N8O22Pt (P-3), NM calculation
functional: r2SCAN+rVV10
volume per atom: 12.9 Å³/atom

Cu2FO2Rh (R-3m)
functional: r²SCAN
volume per atom: 12.6 Å³/atom

kappa-Ga2O3
functional: r²SCAN
volume per atom: 10.2 Å³/atom
experiment: Ga2O3 (C2/m): volume = 10.44 Å³/atom (273 K, diffraction)

P4S10 (R3c)
functional: r2SCAN+rVV10
volume per atom: 27.2 Å³/atom

Fe6Pd (I4/mmm)
functional: r²SCAN
volume per atom: 12.3 Å³/atom

BaLaO5Sb (P2_1/c)
functional: r²SCAN
volume per atom: 15.9 Å³/atom

Y2NiF8 (C2/m)
functional: r2SCAN+U
volume per atom: 13.0 Å³/atom

W5Si2 (Cmmm)
functional: r²SCAN
volume per atom: 14.8 Å³/atom

RuNbO5 (P-1)
functional: r2SCAN+rVV10
volume per atom: 11.3 Å³/atom

Fe15Lu8Mo3V2Zr2 (R-3m)
functional: r²SCAN
volume per atom: 16.3 Å³/atom

CoCu2Se3 (P6_3/mmc)
functional: r2SCAN+rVV10
volume per atom: 17.8 Å³/atom

Ag2BiXeF11 (C2/c)
functional: r2SCAN+rVV10
volume per atom: 15.6 Å³/atom

Ta2Ir5Si (P-62m)
functional: PBEsol
volume per atom: 14.8 Å³/atom

CaO6SrVW (P-1)
functional: HSE06
volume per atom: 12.1 Å³/atom

SrYSnSb3 (P-3m1)
functional: r2SCAN+rVV10
volume per atom: 31.8 Å³/atom

HfTa2W4 (R-3m), NM calculation
functional: r²SCAN
volume per atom: 17.1 Å³/atom

spinel Cu2GeO4 (I41/amd)
functional: r2SCAN+U+rVV10
volume per atom: 10.4 Å³/atom

Co4MnY (F-43m)
functional: r²SCAN
volume per atom: 14.0 Å³/atom

B4Co4Sm (P4_2/n)
functional: r²SCAN
volume per atom: 10.2 Å³/atom

BaCaO5Pd2 (P2_1)
functional: r²SCAN
volume per atom: 14.3 Å³/atom

W2Ga2Al2Si (C2/m)
functional: r²SCAN
volume per atom: 14.7 Å³/atom

N4Sc2W (I4/mmm)
functional: r²SCAN
volume per atom: 11.2 Å³/atom

Ag2NiZr (P2_1/m)
functional: r²SCAN
volume per atom: 17.1 Å³/atom

N4NbSc3 (P-3m1)
functional: r²SCAN
volume per atom: 11.1 Å³/atom